Simulation summary

## orthorhombic Hf4CN(010) in Cmmm, 7.5 Å thick layer
DFT (r2SCAN) results
density of states N(E) averaged over approximately E_F ± 0.2 eV: 0.720 states/eV per atom

## orthorhombic IrSbS(100) in Pca2_1, 12.1 Å thick layer
GW (G₀W₀@r²SCAN) results
calculated min. direct gap: 0.951 eV

## hexagonal SrCuBi in P-6m2, Sb replacing Bi, site fraction 1/8
r²SCAN+rVV10+SOC results
density of states N(E) averaged over approximately E_F ± 0.4 eV: 0.239 states/eV per atom

## monoclinic Au2HgSiSTe3 in Cm
PET-OMat-S (machine-learned potential) results
highest Γ-point phonon frequency of the simulation cell: 470.2 1/cm

## Ge2ZrF8 in C2/m, sheet, 3 layers
vdW-DF2 results
valence band maximum below the vacuum level: 7.70 eV

## D0a MoNi3(001), 4.4 Å thick layer
AM05 results
remark: doubtful: it includes the strain energy of another functional's geometry
E_surf: 2.67 J/m^2

## orthorhombic Ga5Ge(010) in Cmmm, 17.9 Å thick layer
PET-MAD-S 1.6 (machine-learned potential) results
E_surf: 0.56 J/m^2

## MgTi2C in R3m, N substituting for C, 1 in 7
r²SCAN+D3(BJ) results
substitution energy: -2.12 eV

## tetragonal Hf4Zr8Ag3Au in I4/mmm
DFT (r2SCAN) results
atomic volume: 21.3 Å³/atom

## Sb2Se2Te in R-3m, C substituting for Se, 1 in 14
r²SCAN+D3(BJ) results
lattice parameter along the a axis: 4.059 Å
length of lattice vector c: 29.45 Å
mean distance between the dopant and its 3 nearest neighbours: 2.150 Å
change in average atomic volume: -2.657 %

## tetragonal Hf2SiGeO8 in I-4m2
SOGGA results
ΔE_f: -2.97 eV/atom

## rhombohedral YScO3 in R3, La replacing Sc (site 2 of 2), site fraction 1/8
hybrid DFT (HSE06) results
lattice parameter along the a axis: 5.697 Å
length of lattice vector c: 14.59 Å
mean distance between the dopant and its 6 nearest neighbours: 2.574 Å
change in average atomic volume: 0.773 %

## cubic Ti3Pt in Pm-3n, Zn replacing Pt, site fraction 1/8
PET-MAD-S 1.6 (machine-learned potential) results
substitution energy: 2.40 eV

## triclinic Y6As2PS3 in P-1, Br replacing S (site 2 of 2), site fraction 1/9
DFT (PBEsol) results
substitution energy: 1.81 eV

## orthorhombic Ta2O5 in Cmmm
hybrid DFT (HSE06) results
calculated largest E_g near the Fermi energy: 3.675 eV
calculated energy gap between occupied and unoccupied states: 3.675 eV
experimental value: Ta2O5 (Amm2): band gap 4.0 eV (powder, diffuse reflectance)

## rhombohedral RhCo2NiAl4 in R-3m
DFT (PBEsol) results
density of states N(E) averaged over approximately E_F ± 0.4 eV: 0.498 states/eV per atom
spin polarization near the Fermi level: 6.08 %
G_H: 84.96 GPa
Young's modulus (Voigt–Reuss–Hill average): 221.5 GPa
C11: 336.3 GPa
C12: 126.5 GPa